crystal	space group	case	theory	result	experiment
ordered In0.5Ga0.25Al0.25Sb	Pmm2, no. 25	Ge substituting for Ga (GeGa), 1 of 4 replaced	DFT (PBEsol)	lattice parameter a 4.487 angstrom; b-axis length 8.973 angstrom; cell parameter along the c axis 6.359 angstrom; average distance from the impurity site to the 4 nearest atoms 2.708 angstrom; relative variation of the volume per atom 1.193 %	-
delafossite silver nickelate	R-3m, no. 166	Ge substituting for Ni (GeNi), 14.3% Ge substitution	DFT (PBE)	lattice parameter a 2.975 angstrom; cell parameter along the c axis 18.56 angstrom; average distance from the impurity site to the 6 nearest atoms 1.941 angstrom; relative variation of the volume per atom 1.330 %	-
ordered Hg0.5Zn0.5S	P6_3mc, no. 186	-	DFT (r2SCAN)	lattice parameter a 3.973 angstrom; cell parameter along the c axis 13.22 angstrom	-
SrBa2O3	P-3m1, no. 164	La substituting for Ba (LaBa), 25% La substitution	DFT (PBE)	lattice parameter a 3.796 angstrom; cell parameter along the c axis 9.454 angstrom; average distance from the impurity site to the 6 nearest atoms 2.533 angstrom; relative variation of the volume per atom -4.465 %	-
CuAgTi2	P4mm, no. 99	Nb substituting for Ti (NbTi) (next to 2 Ag, 4 Cu and 8 Ti), 1 of 16 replaced	DFT (PBEsol)	lattice parameter a 3.163 angstrom; cell parameter along the c axis 6.067 angstrom; average distance from the impurity site to the 14 nearest atoms 2.890 angstrom; relative variation of the volume per atom 0.387 %	-
MoTiC	P3m1, no. 156	-	DFT (PBEsol)	lattice parameter a 2.988 angstrom; cell parameter along the c axis 4.777 angstrom; calculated density 7.008 g/cm3; average nearest-neighbor distance 2.101 angstrom; shortest interatomic distance d_min 2.096 angstrom	-
ordered Mg0.5Zn0.5O	Cm, no. 8	-	DFT-LDA	lattice parameter a 11.57 angstrom; b-axis length 3.234 angstrom; cell parameter along the c axis 5.548 angstrom; calculated density 4.409 g/cm3; average nearest-neighbor distance 1.947 angstrom; lattice parameter β (conventional cell) 118.0 °	-
BiSbSTe2	-	2D sheet	DFT-LDA	lattice parameter a 4.155 angstrom; average nearest-neighbor distance 2.898 angstrom; height difference Δz between the highest and lowest atoms 7.139 angstrom; average distance between S and its 3 nearest neighbours 2.728 angstrom	-
ordered InAs0.25P0.75	P-43m, no. 215	-	DFT (r2SCAN)	lattice parameter a 5.954 angstrom	-
MoPt2	Immm	-	DFT (PBEsol)	lattice parameter a 2.743 angstrom; b-axis length 3.935 angstrom; cell parameter along the c axis 8.261 angstrom; calculated density 18.11 g/cm3; average nearest-neighbor distance 2.714 angstrom; shortest interatomic distance d_min 2.700 angstrom	a = 2.765, b = 3.938, c = 8.296 Å (diffraction, on the paper's own axes)
Zr4C3N	R-3m, no. 166	B substituting for N (BN), 1 of 4 replaced	DFT (PBEsol)	lattice parameter a 3.298 angstrom; cell parameter along the c axis 32.27 angstrom; average distance from the impurity site to the 6 nearest atoms 2.360 angstrom; relative variation of the volume per atom 1.008 %	-
hexagonal close-packed zinc	-	substitutional Ni (NiZn), 1 of 36 replaced	DFT (r2SCAN)	lattice parameter a 2.719 angstrom; cell parameter along the c axis 4.334 angstrom; average distance from the impurity site to the 12 nearest atoms 2.643 angstrom	-